DFT results

Calculations on In2Ga3P5 in Imm2 (-0.8% biaxial strain in the (100) plane) with HSE06 yield a lattice parameter a of 3.999 Å, a b of 19.84 Å, a c-axis lattice parameter of 5.584 Å, a density of 4.451 g cm⁻³, a mean NN distance of 2.387 Å and a shortest bond length from Ga to its first coordination sphere of 2.349 Å.
Calculations on Hf2Ir2Co2GaAl in P-4m2, #115 (-2.4% biaxial strain in the (001) plane) with PBEsol yield a lattice parameter a of 4.235 Å, a c-axis lattice parameter of 6.456 Å, a density of 13.71 g cm⁻³, a mean NN distance of 2.657 Å, a shortest bond length from Ir to its first coordination sphere of 2.651 Å and a largest Ir–ligand distance in the first coordination shell of 2.674 Å.
Calculations on wurtz-stannite copper zinc silicon sulfide (+4.5% uniaxial strain along [010]) with r²SCAN yield a lattice parameter a of 7.184 Å, a b of 6.699 Å, a c-axis lattice parameter of 6.063 Å, a density of 3.970 g cm⁻³, a mean NN distance of 2.209 Å and a shortest bond length from Si to its first coordination sphere of 2.145 Å. Experiment gives Cu2ZnSiS4 (Pmn21) a = 7.437, b = 6.4, c = 6.139 Å (single crystal, 296 K, single-crystal X-ray diffraction, on the paper's own axes). Experiment gives unstrained Cu2ZnSiS4 (wurtz-stannite, Pmn21) a density of 3.968 g/cm³ (300 K, X-ray).
Calculations on HfZrNb2Ga2 in P4/mmm, #123 with r²SCAN yield a lattice parameter a of 3.844 Å, a c-axis lattice parameter of 15.12 Å, a density of 8.847 g cm⁻³ and a mean NN distance of 2.768 Å.
With r2SCAN+rVV10, we obtain for C2N2Te3 in Pnma, #62 a lattice parameter a of 10.17 Å, a b of 14.62 Å, a c-axis lattice parameter of 4.758 Å, a density of 4.085 g cm⁻³ and a mean NN distance of 1.644 Å.
Calculations on Hf5Zn3 in P4/mmm with r²SCAN yield a lattice parameter a of 3.228 Å, a c-axis lattice parameter of 14.55 Å, a density of 11.92 g cm⁻³ and a mean NN distance of 2.872 Å.
Calculations on MnHfF6 in R-3, #148 with PBEsol yield a lattice parameter a of 5.754 Å, a c-axis lattice parameter of 14.15 Å, a density of 4.264 g cm⁻³ and a mean NN distance of 2.002 Å. When MnHfF6 (R-3) is measured, c = 14.11 Å (LiSbF6 type, low-temperature form, at or below 185 K). When MnHfF6 (Fm-3m) is measured, the density is 4.25 g/cm³ (X-ray density, X-ray powder diffraction).
With r²SCAN, we obtain for MgGa in C2/m, #12 (+0.8% uniaxial strain along [001]) (remark: doubtful: the cells may differ in a second way, such as a distortion that only some of them made, so their differences needn't come from the stated change) a lattice parameter a of 10.47 Å, a b of 3.093 Å, a density of 4.141 g cm⁻³, a mean NN distance of 2.848 Å, a shortest bond length from Mg to its first coordination sphere of 2.877 Å and a largest Mg–ligand distance in the first coordination shell of 3.356 Å.